{"formula": "sillenite Bi12GeO20", "expt.": "volume 15.82 Å³/atom (diffraction)", "xc": "SCAN", "cell volume per atom [A^3/atom]": 15.9}
{"formula": "Ti2GeC MAX phase", "sg": "P6_3/mmc", "xc": "HSEsol", "cell volume per atom [A^3/atom]": 12.8}
{"formula": "spinel manganese ferrite", "sg": "Fd-3m", "expt.": "volume 10.96 Å³/atom (diffraction)", "xc": "r2SCANh", "cell volume per atom [A^3/atom]": 10.9}
{"formula": "NaCl-type ytterbium monoselenide", "expt.": "volume 22.67 Å³/atom (diffraction)", "xc": "PBEsol", "cell volume per atom [A^3/atom]": 23.4}
{"formula": "Heusler Ni2MnSn", "expt.": "volume 13.91 Å³/atom (diffraction)", "xc": "r2SCAN+D4", "cell volume per atom [A^3/atom]": 13.5}
{"formula": "tetragonal SrO2 (strontium peroxide)", "sg": "I4/mmm", "expt.": "volume 13.76 Å³/atom (diffraction)", "xc": "r2SCAN+D4", "cell volume per atom [A^3/atom]": 13.8}
{"formula": "monoclinic Ag2In2GeSe6", "sg": "Cc", "expt.": "volume 25.76 Å³/atom (diffraction)", "xc": "r2SCAN+rVV10", "cell volume per atom [A^3/atom]": 26.1}
{"formula": "rutile zinc fluoride", "sg": "P4_2/mnm", "expt.": "volume 11.55 Å³/atom (diffraction)", "xc": "AM05", "cell volume per atom [A^3/atom]": 11.8}
{"formula": "orthorhombic Cs2MgSn3Se8", "sg": "P2_12_12_1", "expt.": "volume 33.29 Å³/atom (293 K, diffraction)", "xc": "BEEF-vdW", "cell volume per atom [A^3/atom]": 37.7}
{"formula": "cubic ZrIr", "sg": "Pm-3m", "expt.": "volume 18.26 Å³/atom (diffraction)", "xc": "r2SCAN+D3", "cell volume per atom [A^3/atom]": 17.6}
{"formula": "tetragonal Nb5Ga3", "sg": "I4/mcm", "expt.": "volume 16.78 Å³/atom (diffraction)", "xc": "PET-OMATPES (a learned potential that was trained on r2SCAN), at its own relaxed structure and not DFT's", "cell volume per atom [A^3/atom]": 17.0}
{"formula": "cesium silver antimony chloride double perovskite", "sg": "Fm-3m", "expt.": "volume 30.32 Å³/atom (213 K, diffraction)", "xc": "revPBE+D3", "cell volume per atom [A^3/atom]": 31.2}